First-principles data

crystal  space group  case  functional  remark  result  expt.
Sc6O  P-31m  at 2 GPa  r2SCAN  without LO-TO splitting  top zone-centre optical mode 376 cm-1  -
AlB4N5  R3m  external pressure of 10 GPa  r2SCAN  -  lowest Γ-point phonon frequency excluding acoustic modes (imaginary reported as negative) 181.4 cm-1; average lattice thermal conductivity at 300 K 233.3 W/m-K; in-plane (⊥ c) lattice thermal conductivity at 300 K 304.3 W/m-K; mean κ_lat of the monoisotopic crystal at T = 300 K 289.6 W/m-K  -
AuAs  Cmcm  -  WC  -  volume 21 Å³ per atom  -
gallium antimonide (GaSb)  -  -  r2SCAN  without LO-TO splitting  top zone-centre optical mode 223 cm-1  highest zone-centre phonon = 226 cm⁻¹ (by Raman scattering, on a bulk sample)
ordered Sn0.375Si0.625  R3m  external pressure of 8 GPa  r2SCAN  -  lattice parameter a 4.021 Å; c lattice constant 39.60 Å; ρ 4.461 g/cc; average nearest-neighbour interatomic distance 2.431 Å; d_min(Sn–first shell) 2.491 Å; distance from Sn to its farthest first-shell neighbor 2.531 Å  -
barium zinc oxysulfide (BaZnOS)  P3m1  -  LDA  without LO-TO splitting  top zone-centre optical mode 549 cm-1  -
LuAlNb2O8  Cm  -  SevenNet-l3i5 (machine-learned potential)  -  v_t (polycrystal) 2.960 km/s; Debye temperature from elastic wave velocities 414.2 K  -
W2GaC  R3m  -  rMS-RPBEl  -  N(E) within ~0.2 eV of E_F 0.625 states/eV per atom; mean Fermi speed 4.468 10⁵ m/s  -
Nb2MoZn  P4/mmm  uniaxially strained by -2.25% along [110], zero transverse strain  HSE06  -  N(E) within ~0.2 eV of E_F 0.305 states/eV per atom; total energy per atom referenced to zero strain 8.418 meV per atom; axial stress under uniaxial loading (tensile positive) -7.722 GPa  -
LaCoCd5  P4/mmm  lattice parameters set to LaCoIn5 values  HSE06  -  calculated energy band gap 0.0 eV  -
PtSBr2  P21/m  -2% (100) biaxial strain  rVV10  -  volume 25 Å³ per atom  -
HgZn4SeTe4  R3m  -  r2SCAN  -  electron effective mass 0.08 m₀  -
Al3BSb3As  Amm2  -  LDA  -  electron effective mass 0.19 m₀  -
LuGa3SiGe3O14  C2/m  -  PBEsol  -  directionally averaged hole effective mass (harmonic mean) 1.912 m₀; G_Hill 49.74 GPa; E_VRH 137.3 GPa; Γ-point frequency of the computational cell's topmost phonon branch 943.0 cm-1; VRH Poisson's ratio 0.380; polycrystalline longitudinal sound velocity 6.239 km/s  -
Nb4VCN4  P-6m2  -  PET-OMat-S (machine-learned potential)  without LO-TO splitting  top zone-centre optical mode 681 cm-1  -
Pd2ZnAl  P4/mmm  -  PBEsol  -  volume 14 Å³ per atom  -